Simulation summary

With PBEsol, we obtain for Eu3FeO (space group Pm-3m) (-3% biaxial strain in the (110) plane, other dimensions held) (remark: doubtful) a near-Fermi-level density of states (DOS, window half-width ≈ 0.2 eV) of 2.526 states/eV per atom and a spin polarization near the Fermi level of 14.47 %.
When unstrained ZrN (Fm-3m) is measured, the volume is 11.99 Å³/atom (diffraction). With MACE-MPA-0 (machine-learned potential), we obtain for rock-salt ZrN (space group Fm-3m) (+1.5% uniaxial strain along [001]) an atomic volume of 12.3 Å3/atom.
Calculations on trigonal Mo2S2SeTe (space group P3m1) (+1.5% biaxial strain in the (0001) plane) with LDA yield an atomic volume of 19.6 Å3/atom.
With r²SCAN+D3(BJ), we obtain for orthorhombic AuBiF4 (space group Cmmm) a computed bandgap of 0.83 eV.
Calculations on monoclinic Al3BN4 (space group Pm) with GW (G₀W₀@PBEsol) yield a computed bandgap of 5.78 eV.
Calculations on MnCoC2O6 (space group R-3) (-0.75% biaxial strain in the (0001) plane) with PET-OMat-S (machine-learned potential) yield an atomic volume of 10.1 Å3/atom.
Calculations on BaSrHgBi2 (space group P3m1) with PET-OMAD-S (machine-learned potential) yield a G_VRH of 13.94 GPa, a VRH-averaged elastic modulus E of 36.37 GPa, an elastic modulus C11 of 52.60 GPa, an elastic modulus C12 of 31.76 GPa, an elastic modulus C13 of 15.61 GPa and an elastic modulus C33 of 50.03 GPa.
With PBEsol, we obtain for orthorhombic Fe4Co (space group Fmmm) a magnetization M of 2.19 Bohr magnetons per atom.